formula & symmetry & measured & method & result \\
\hline
ScGaAlN₃ & P3m1 & - & DFT (PBE) & density 5.119 g/cm³; mean distance to the nearest neighbour 2.125 Å; lattice constant a 3.051 Å; lattice constant c 7.392 Å; mean distance from the Ga site to its 6 nearest neighbours 2.150 Å \\
WMoSe₄ & P-6m2 & - & rVV10 & density 7.677 g/cm³; mean distance to the nearest neighbour 2.577 Å; lattice constant a 3.360 Å; lattice constant c 13.17 Å; mean distance from the Se site to its 3 nearest neighbours 2.577 Å \\
Ti₂W₂NiCu₃ & I4mm & - & DFT (PBE) & density 10.54 g/cm³; mean distance to the nearest neighbour 2.580 Å; lattice constant a 4.444 Å; lattice constant c 11.37 Å; mean distance from the Ni site to its 14 nearest neighbours 2.784 Å \\
NaS (disodium disulfide) & P6₃/mmc & NaS (α, Na2O2 type, P-62m): density 2.01 g/cm³ & DFT (PBE) & density 1.625 g/cm³; mean distance to the nearest neighbour 2.777 Å; lattice constant a 4.837 Å; lattice constant c 5.553 Å; shortest distance from Na to another atom 2.777 Å \\
Sc₂GaAl₃N₆ & Cm & - & DFT (PBE) & density 4.576 g/cm³; mean distance to the nearest neighbour 2.066 Å \\
MgCdCo₂O₄ & R3m & - & DFT (PBEsol) & density 5.375 g/cm³; mean distance to the nearest neighbour 1.961 Å; lattice constant a 3.247 Å; lattice constant c 32.33 Å; mean distance from the Co site to its 4 nearest neighbours 1.939 Å \\
neodymium aluminum oxide perovskite & R-3c & density 7.03 g/cm³, a = 5.321, c = 12.916 Å (powder XRD) & DFT (PBE) & density 6.753 g/cm³; mean distance to the nearest neighbour 2.007 Å; lattice constant a 5.359 Å; lattice constant c 13.01 Å; mean distance from the Nd site to its 12 nearest neighbours 2.679 Å \\
Hf₄AlN₃ & P6₃/mmc & - & DFT (PBE) & density 11.84 g/cm³; mean distance to the nearest neighbour 2.334 Å; lattice constant a 3.196 Å; lattice constant c 24.82 Å; mean distance from the Hf site to its first shell of neighbours 2.259 Å \\